Calculated properties

Fe2Pd3Zn (P4/mmm) / HSE06 / computed band gap 0.00 eV
Ta₅W₃N₈ (#12) / SG4 / computed band gap 0.00 eV
ZnY₄Se₇ (#8) / PBEsol+U / computed band gap 0.58 eV
InGaS₃ (#36), -0.75% (010) biaxial strain / MS-B86bl / computed band gap 2.31 eV; vs experiment: unstrained InGaS3 (P61): band gap = 2.73 eV (imaging spectroscopic ellipsometry)
Be₂Cd₃S₃Se₂ (#160) / r2SCAN / computed band gap 1.22 eV
CrSbF6 (R-3) / PBEsol+U / computed band gap 2.43 eV
TaNb₃As₂P₂ (#8) / HSE06 / computed band gap 0.00 eV
Ga₄Al₄TeSe₇ (#156) / r2SCAN+D3(BJ) / computed band gap 1.05 eV
Sc2GaN3 (Pmmm), on the lattice of Sc2InN3 / HSE06 / computed band gap 1.64 eV
V₂WMo (#225) / PBEsol / computed band gap 0.00 eV
GaAlN₂ (#122), +2.4% biaxial strain in (100), no Poisson relaxation / HSE06 / computed band gap 3.81 eV
WTa2S5Te (P3m1) / HSE06+D3(BJ) / computed band gap 0.00 eV
Ba2Mg2P2O (P63/mmc) / HSE06 / computed band gap 1.91 eV
MoRu (#129) / SOGGA11 / computed band gap 0.00 eV; vs experiment: Mo0.5Ru0.5 (alloy): band gap = 0 eV (a metal, no gap)
epsilon-InSe, uniaxial strain ε = +0.5% along [112̄0] / r2SCAN+D3(BJ) / computed band gap 0.79 eV; vs experiment: unstrained InSe (P-6m2): band gap = 1.31 eV (4 K, near-band-edge photoluminescence peak)
Pb4S2SeTe (P4mm) / HSE06 / computed band gap 0.79 eV
InAl₅As₆ (#146) / r2SCAN0 / computed band gap 3.14 eV
PdPt₂Cu (#123) / HSE06 / computed band gap 0.00 eV
CaMn₃O₆ (#146) / r2SCAN50 / computed band gap 6.37 eV
Au₃In (#139) / HSEsol+SOC / computed band gap 0.00 eV
RbScO2 (P63/mmc) / WC / computed band gap 3.42 eV
Sn₂ZnSSe₂ (#156) / M06-SX / computed band gap 0.80 eV
tetragonal SrSnO3 (I4/mcm) / PBEsol / computed band gap 1.82 eV; vs experiment: SrSnO3 (Pnma): optical gap = 4.1 eV (roughly, an indirect gap, at an unstated temperature)
Al2O3 (R3m), +1.5% biaxial strain in the (0001) plane / N12-SX / computed band gap 6.28 eV; vs experiment: unstrained Al2O3 (R-3c): band gap = 8.8 eV
AlBN₂ (#6), at p = 10 GPa / LDA / computed band gap 2.99 eV
Ti₅W₃ (#65) / HSE06 / computed band gap 0.00 eV
HfZr₂ (#139) / LDA / computed band gap 0.00 eV; vs experiment: HfZr2 (phase not stated): band gap = 0 eV (a metal, no gap)
CoGe₂ (#64), [001], [100] shear strain component = +3.6% / HSE06 / computed band gap 0.00 eV; vs experiment: unstrained CoGe2 (phase not stated): band gap = 0 eV (metallic, no gap)
Mg₃ZnO₄ (#12), at p = 1.5 GPa / LAK / computed band gap 4.41 eV
NiIn₂SnBi (#156) / PBEsol / computed band gap 0.00 eV
SnCSi (P3m1) / MS2 / computed band gap 0.00 eV
Fr₂Ag₂TiTe₄ (#21) / HSE06 / computed band gap 1.70 eV